First-principles data

Measurements on Mn0.5Cr0.5O2 (alloy, orthorhombically distorted rutile, CaCl2 type, Pnnm) find a saturation moment per atom of 0.107 μB.
Task: estimate the PBEsol result for CrMnO4 (Cmmm).
Answer: net magnetization 0.15 μB per atom

Task: estimate the r²SCAN result for MgSi (Cmcm).
Answer: volume 18.5 Å^3/atom

Task: estimate the SevenNet-0 (machine-learned potential) result for YIn3O6 (#146).
Answer: volume 13.7 Å^3/atom

Task: estimate the r²SCAN result for Ni2Bi3O7 (Cmc21).
Answer: largest local spin magnetic moment μ_spin 1.610 Bohr magnetons

Q: What does PBEsol give for Pb3ZrTi2O9 (Cmmm) (at 2 GPa)?
A: The calculated smallest direct gap is 2.073 eV.

Task: estimate the PBEsol result for SiGeO4 (P21/c) (+1.5% biaxial strain in the (001) plane).
Answer: electron band mass 0.34 m₀

Task: estimate the r²SCAN result for ordered AlP0.75As0.25 (#121).
Answer: transverse elastic wave velocity in the polycrystal 4.304 km s⁻¹ and elastic Debye temperature θ_D 515.8 K

Measurements on PbO (P4/nmm) find a band gap of 1.9 eV (tetragonal alpha-PbO, optical measurement).
Task: estimate the rev-vdW-DF2 result for alpha-PbO (P4/nmm).
Answer: calculated band gap 1.31 eV

Task: estimate the PBE result for In2Ga3AlN6 (#156) ((11-20)-plane biaxial strain: -1.6%).
Answer: volume 12.7 Å^3/atom

Q: What does LDA give for ScGeSbTe4 (#67) ((001)-plane biaxial strain: -0.8%)?
A: The ΔE vs. the undeformed cell is 1.045 meV atom⁻¹ and the average in-plane stress (tensile positive) is -0.741 GPa.

Task: estimate the PBEsol result for ordered InP0.5As0.5 (#166).
Answer: elastic Debye temperature θ_D 267.1 K

In the lab, SrBi2O6 (P-31m) shows a volume of 15.77 Å³/atom (diffraction).
Q: What does PET-MAD-S 1.6 (machine-learned potential) give for SrBi2O6 (#162)?
A: The volume is 16.0 Å^3/atom.